Crystal, Space group, System, Functional, Remark, Result, experimental value
Li4Rh2MgPb, R3m, -, MACE-MPA-0 (machine-learned potential), -, shear modulus (Hill average) 20.33 GPa; Young's modulus (Hill average) 54.23 GPa; elastic constant C11 98.10 GPa; elastic constant C12 39.82 GPa; elastic constant C13 26.14 GPa; elastic constant C33 108.9 GPa, -
Hg2Zn2SeSTe2, P3m1, uniaxial strain ∥ [0001]: +1.5%, DFT (PBEsol), -, lattice constant a 4.250 Å; lattice constant c 14.16 Å; density 6.735 g/cm³; mean distance to the nearest neighbour 2.508 Å; shortest distance from Se to its first shell of neighbours 2.448 Å; longest distance from Se to its first shell of neighbours 2.665 Å, -
TaWMoP3, Amm2, -, DFT (PBE), -, volume 15 Å³/atom, -
Zn3Mn, Pm-3m, -, DFT (PBEsol), not the ground state, bulk modulus 103 GPa, -
In4AlPAs4, Cm, -3% (010) biaxial strain, r2SCAN meta-GGA, -, "hole mass (harmonic mean over directions) 0.143 m_e; energy relative to the unstrained cell 19.31 meV/atom; mean in-plane stress, positive in tension -3.914 GPa", -
2H-GaAs, -, -, DFT-LDA, -, elastic constant C33 161.5 GPa; elastic constant C44 35.97 GPa; Poisson's ratio (Hill average) 0.249; Vickers hardness (empirical estimate) 6.705 GPa; longitudinal speed of sound in a polycrystal 4.973 km/s; transverse speed of sound in a polycrystal 2.876 km/s, "GaAs (F-43m): Poisson's ratio = 0.244 (isotropic average of measured elastic constants), longitudinal speed of sound = 5150 m/s, transverse speed of sound = 3.35 km/s (single crystal, 300 K, piezoelectrically active shear mode); GaAs (zinc blende, F-43m): microindentation hardness = 721 kgf/mm² (20 g load, PMT-3 microhardness tester)"
TiSiN, I4_1md, -, DFT (PBE), -, formation energy -0.5 eV/atom, -
Cs2RbGe3I9, P-3m1, -, DFT (PBEsol), -, hole mass (harmonic mean over directions) 0.061 m_e, -
Sr2ZrTiO6, Fm-3m, -, DFT-LDA, -, lowest optical phonon at the zone centre (negative if imaginary) -156.1 cm⁻¹; mean electronic relative permittivity 5.339; long-wavelength refractive index (mean over directions) 2.311; birefringence (extraordinary less ordinary index) 0.000, -
WTiSSe3, P3m1, -, rev-vdW-DF2, -, density of states within about 0.2 eV of the Fermi level 0.336 states/eV per atom, -
Mg2SnGeO4, Cm, -, DFT-LDA, -, hole mass (harmonic mean over directions) 1.143 m_e, -
AlBNP, P-6m2, -, PBE0, -, calculated smallest direct gap 1.436 eV, -